DFT results

According to SevenNet-0+D3(BJ) (machine-learned potential), Sc2AsPO8 in I-4m2 (remark: without LO-TO splitting) has a highest Γ-point phonon frequency of 1009 1/cm.
According to PBEsol, α-LiH2N in I-4 (at 6 GPa) (remark: without LO-TO splitting) has a highest Γ-point phonon frequency of 3394 1/cm. Experimentally, LiH2N (tetragonal lithium amide, I-4) at ambient pressure has a highest zone-centre phonon of 3324 cm⁻¹ (powder, Raman microscopy).
At the LDA level, WMoO6 in P4mm (external pressure of 3 GPa) (remark: without LO-TO splitting) shows a highest Γ-point phonon frequency of 1062 1/cm.
According to PBE, LiSbF6 in R-3 (remark: without LO-TO splitting) has a highest Γ-point phonon frequency of 602 1/cm.
At the SevenNet-l3i5 (machine-learned potential) level, Y6ScGaN8 in C2/m (remark: without LO-TO splitting) shows a highest Γ-point phonon frequency of 578 1/cm.
According to SevenNet-l3i5 (machine-learned potential), La2YLuO6 in P3m1 (remark: without LO-TO splitting) has a highest Γ-point phonon frequency of 525 1/cm.
According to EAM (force field), TaCuAl2 in I-4m2 (remark: doubtful: it relaxed to a cell whose proportions differ from the given one's by over 8%; without LO-TO splitting) has a highest Γ-point phonon frequency of 300 1/cm.
According to vdW-DF2, In3P2As in I-4m2 (remark: without LO-TO splitting) has a highest Γ-point phonon frequency of 281 1/cm.
At the PBEsol level, BaScSiH in P-6m2 (remark: without LO-TO splitting) shows a highest Γ-point phonon frequency of 755 1/cm.
According to PBE, TiSi in Cmmm (remark: without LO-TO splitting) has a highest Γ-point phonon frequency of 353 1/cm.
At the PBE+D3(BJ) level, 2H-WSe2 (-1.2% [0001] uniaxial strain) (remark: without LO-TO splitting) shows a highest Γ-point phonon frequency of 307 1/cm. Experimentally, unstrained WSe2 (P63/mmc) has a highest zone-centre phonon of 310 cm⁻¹ (resonant Raman scattering).
According to LDA, CuAl in P-6m2 (-1.5% [0001] uniaxial strain) (remark: without LO-TO splitting) has a highest Γ-point phonon frequency of 333 1/cm.
According to r²SCAN+D3(BJ)-ATM, rock-salt TiN in Fm-3m (-2% [001] uniaxial strain) (remark: without LO-TO splitting) has a highest Γ-point phonon frequency of 592 1/cm.
According to LDA, Sn2Zn2S3Se in P3m1 (remark: without LO-TO splitting) has a highest Γ-point phonon frequency of 341 1/cm.
According to PBE, Li2Sr2PAs in Pmm2 (remark: without LO-TO splitting) has a highest Γ-point phonon frequency of 410 1/cm.
According to LDA, Al2NP in P-4m2 (using the Ga2NP cell parameters) (remark: without LO-TO splitting) has a highest Γ-point phonon frequency of 509 1/cm.